Calculated properties

When MgZn3Se4 (I-42m) is calculated with hybrid DFT (HSE06), the mean atomic volume is 23.9 Å^3/atom.
In experiments on Cs2S2 (Immm), the volume is 43.97 Å³/atom (diffraction). When Cs2S2 (Immm) is calculated with DFT (r2SCAN), the mean atomic volume is 43.0 Å^3/atom.
When Al5FeMg (P4/mmm) is calculated with DFT (r2SCAN), the mean atomic volume is 16.2 Å^3/atom.
We ran r2SCAN+U on BaTbCuO5B (P4bm) and found that its mean atomic volume is 12.2 Å^3/atom.
When W2SrO6 (Pnma) is calculated with r2SCANh, the mean atomic volume is 13.0 Å^3/atom.
Experiment gives Mo3Pd2N (P4132) a volume of 13.20 Å³/atom (diffraction). We ran DFT (r2SCAN) on Mo3Pd2N (P4132) and found that its mean atomic volume is 13.2 Å^3/atom.
When ordered Mg0.4Hg0.2Zn0.4Se (I-4m2) is calculated with hybrid DFT (HSE06), the mean atomic volume is 25.6 Å^3/atom.
We ran r2SCAN+rVV10 on GaSc4Te3 (P2/c) and found that its mean atomic volume is 24.4 Å^3/atom.
As measured, IrTe2 (C2) has a volume of 23.77 Å³/atom (100 K, diffraction). When IrTe2 (P-3m1) is calculated with r2SCAN+D4, the mean atomic volume is 24.4 Å^3/atom.
Measurements on ScB12 (Fm-3m) find a volume of 7.80 Å³/atom (diffraction). When scandium dodecaboride (ScB12) (Fm-3m) is calculated with DFT (r2SCAN), the mean atomic volume is 7.8 Å^3/atom.
When ScTaC (R-3m) is calculated with DFT (r2SCAN), the mean atomic volume is 15.3 Å^3/atom.
When MnVO4 (Cmcm) is calculated with hybrid DFT (HSE06), the mean atomic volume is 11.8 Å^3/atom.
We ran hybrid DFT (HSE06) on NaTaN2 (R-3m) and found that its mean atomic volume is 11.9 Å^3/atom.
We ran r2SCAN+rVV10 on Lu2PbS4 (Pnma) and found that its mean atomic volume is 23.3 Å^3/atom.
When AlCo2 (P-3m1) is calculated with DFT (r2SCAN), the mean atomic volume is 11.5 Å^3/atom.
We ran DFT (r2SCAN) on Au4Rb3Cs12 (Im-3m) and found that its mean atomic volume is 82.8 Å^3/atom.
We ran DFT (r2SCAN) on Sn6PdBa2 (Amm2) and found that its mean atomic volume is 31.1 Å^3/atom.
We ran DFT (r2SCAN) on SrAlGe (P-6m2) and found that its mean atomic volume is 25.4 Å^3/atom.
We ran r2SCAN+rVV10 on GaZn2AgS4 (I-42m) and found that its mean atomic volume is 20.2 Å^3/atom.
We ran hybrid DFT (HSE06) on chalcopyrite copper gallium telluride and found that its mean atomic volume is 27.6 Å^3/atom.
We ran r2SCAN+rVV10 on La2Si3O9 (P63/m) and found that its mean atomic volume is 14.2 Å^3/atom.
When Ag4Pd6Mg5Si16 (F-43m) is calculated with DFT (r2SCAN), the mean atomic volume is 16.5 Å^3/atom.
When CuFe2Ti3P6O24 (P1) is calculated with r2SCAN+U, the mean atomic volume is 12.2 Å^3/atom.
When Co4ZrGdB4 (P4/mmm) is calculated with DFT (r2SCAN), the mean atomic volume is 11.1 Å^3/atom.